Simulation summary

[GFN1-xTB (tight binding)] B2NP (Cmm2), at a pressure of 3 GPa (remark: without LO-TO splitting): top optical phonon = 1203 cm-1
[PET-MAD-S 1.6+D3(BJ) (machine-learned potential)] ordered WSe1.25Te0.75 (P3m1), (0001) plane strained biaxially by +1.5%: volume = 22.9 Å³/atom
[r2SCAN] NbCrN (P4/nmm), -0.5% biaxial strain in the (001) plane: volume = 11.0 Å³/atom; vs lab value: unstrained NbCrN (P4/nmm): volume 11.36 Å³/atom (diffraction)
[PBE] 6H-SiC (P63mc), started as P63mc (form 2): volume = 10.6 Å³/atom; vs lab value: volume 10.36 Å³/atom (6-layer polytype, diffraction)
[rigid-ion Morse (force field)] SrSnO3 (P4/mbm): volume = 13.4 Å³/atom; vs lab value: SrSnO3 (Pnma): volume 13.07 Å³/atom (diffraction)
[rSCAN] W3Se5S, sheet, biaxial strain ε∥ = +2%: calculated smallest direct gap = 1.590 eV
[revTPSS] HfSnSe4 (Pmn21), at a pressure of 20 GPa: volume = 20.5 Å³/atom
[PBE+D3(BJ)] Al3B5N8 (Imm2): volume = 10.4 Å³/atom
[PBEsol] InAlBN3 (P3m1): lowest optical phonon at the zone centre (negative if imaginary) = 95.97 cm⁻¹
[HSEsol] Ge3Si5 (Pm): calculated band gap = 0.75 eV
[PBEsol] paraelectric LiNbO3 (R-3c): calculated smallest direct gap = 2.585 eV; vs lab value: LiNbO3 (R3c): smallest direct gap 3.8 eV (single crystal, optical absorption)
[PBEsol] ZrO2 (P42/nmc), -2% uniaxial strain along [110]: lowest optical phonon at the zone centre (negative if imaginary) = 126.4 cm⁻¹, mean electronic relative permittivity = 5.588, long-wavelength refractive index (mean over directions) = 2.364; vs lab value: ZrO2 (tetragonal, P42/nmc): refractive index 2.05 (film, visible region, approximate); unstrained ZrO2 (tetragonal, P42/nmc): electronic permittivity 4.9 (orientation average)